Computed values

Task: estimate the rev-vdW-DF2 result for PbBr2 in Cmce (+0.5% biaxial strain in the (001) plane).
Answer: lattice parameter along the a axis 4.483 Å, lattice constant b 7.579 Å, c 12.92 Å, crystallographic density D_x 5.553 g cm⁻³, average nearest-neighbour interatomic distance 3.054 Å and shortest Pb–X distance (X in the first shell) 3.054 Å
In experiments on unstrained PbBr2 (Pnma), the density is 6.67 g/cm³ (given as specific gravity).

Task: estimate the HSE06 result for Cd3ZnS3Se in Pm (+1.5% uniaxial strain along [010]).
Answer: theoretical minimum direct band gap 2.226 eV

Task: estimate the vdW-DF-C09 result for MnCoPtNi in Pmmm, No. 47.
Answer: net magnetic moment μ 1.03 Bohr magnetons per atom

Task: estimate the SCAN result for Ta2VRu3Si3 in Amm2 (remark: doubtful: it includes the strain energy of another functional's geometry).
Answer: formation energy -0.62 eV per atom

Q: What does PBE give for ordered In0.5Al0.5N in Pmc2_1, No. 26 (+1.6% (001) biaxial strain)?
A: The strain-induced change in total energy is 6.346 meV/atom and the mean in-plane stress (negative in compression) is 4.849 GPa.

Q: What does PET-MAD-S 1.6+D3(BJ) (machine-learned potential) give for Sb2Se3 in Pnma (-0.75% biaxial strain in the (100) plane)?
A: The cell volume per atom is 27.7 Å^3/atom.
In the lab, unstrained Sb2Se3 (Pnma) shows a volume of 27.09 Å³/atom (diffraction).

Q: What does r2SCAN give for K2SeBr6 in Fm-3m?
A: The compression modulus is 15 GPa.
Experimentally, K2SeBr6 (Fm-3m) has a bulk modulus of 16.7 GPa (Brillouin scattering / ultrasonics).

Q: What does PBE give for ordered HgS0.5Te0.5 in P-4m2, No. 115?
A: The theoretical band gap is 0.00 eV.

Q: What does PET-OMat-S (machine-learned potential) give for fluorite-type CoSi2 in Fm-3m (at 15 GPa)?
A: The cell volume per atom is 11.9 Å^3/atom.
Experiment gives CoSi2 (Fm-3m) at ambient pressure a volume of 12.87 Å³/atom (diffraction).

Q: What does PBEsol give for PbZrO2Se in P4/mmm (remark: doubtful: it includes the strain energy of another functional's geometry)?
A: The formation energy is -1.88 eV per atom.

Task: estimate the PBEsol result for FeCoPdNi in Pmmm, No. 47.
Answer: cell volume per atom 11.8 Å^3/atom

Q: What does PBEsol give for RuCoSi2 in P4/mmm (at 12 GPa)?
A: The lattice parameter along the a axis is 2.834 Å, the c is 5.447 Å, the crystallographic density D_x is 8.205 g cm⁻³, the average nearest-neighbour interatomic distance is 2.398 Å, the shortest Ru–X distance (X in the first shell) is 2.476 Å and the longest Ru bond length in the first coordination shell is 2.834 Å.